DFT results

FeScTe$_{3}$ in #221 by PET-OMat-S (machine-learned potential) -> elastic stiffness c11 38.94 GPa, elastic stiffness c12 39.92 GPa, elastic stiffness c44 -10.56 GPa
HfN$_{2}$Ru in #164 by DFT-r2SCAN -> near-Fermi-level density of states (DOS, window half-width ≈ 0.2 eV) 0.414 states/eV per atom
SnH2 in Fm-3m by PET-MAD-S 1.6 (machine-learned potential) -> volume 13 Å^3/atom
ordered PbZr$_{0.5}$Ti$_{0.5}$O$_{3}$ in #25 by AM05+U -> electron effective mass 0.32 m0
AlGa$_{2}$In$_{3}$Se$_{6}$, nanosheet, +4.8% biaxial strain in its plane by GLLB-SC -> electron effective mass 0.20 m0
ordered Mg$_{0.4}$Zn$_{0.6}$O in #160, -1% uniaxial strain along [0001] by vdW-DF-cx -> hole eff. mass (directional harmonic avg.) 0.805 m0
Ge in P43212 by DFT (LDA) -> volume 20 Å^3/atom; vs lab value: volume 20.45 Å³/atom (diffraction)
ordered YIn$_{0.5}$Ga$_{0.5}$O$_{3}$ in #187, at 8 GPa by DFT-PBEsol -> calculated electronic band gap 2.6 eV